α-LiAlO2 (space group R-3m), (11-20) surface, 7.0 Å film | rigid-ion Morse (force field) | surface energy per unit area: 2.67 J/m2
ZnMgS₂ (space group R3m) | PET-OMAD-S (machine-learned potential) | volume: 20.8 Å³ per atom
GaIn₂PAs₂ (space group P3m1) | DFT (PBEsol) | lowest zone-centre optic mode frequency (negative when imaginary): 45.36 cm^-1
sillimanite (Al2SiO5) (space group Pnma), neutral He interstitial, 32-atom cell | DFT (r2SCAN) | calculated widest DOS gap near the Fermi level E_F: 6.104 eV | calculated HOMO-LUMO energy gap ΔE_HL: 6.104 eV [lab value: undoped Al2SiO5 (Pnma): band gap 9.1 eV (single crystal, XPS valence edge plus core-level electron energy loss onset)]
InTlLi₅ (space group R3m), tin atom occupying a thallium lattice site, 1 in 4 | DFT (LDA) | substitution energy: -0.57 eV
GaInPAs (space group R3m) | PET-MAD-S 1.6 (machine-learned potential) | enthalpy of formation: -0.41 eV per atom
InScN₂ (space group R3̄m), zirconium atom occupying an indium lattice site, under +1.6% of biaxial strain in the (0001) plane ({111} on the underlying cubic axes), 1 in 7 | WC (remark: doubtful: it includes the strain energy of another functional's geometry) | substitution energy: -3.63 eV
ZrHfSe₄ (space group C2/m), freestanding sheet, 2 layers | DFT (PBEsol) | hole effective mass (harmonic mean over directions): 0.171 m0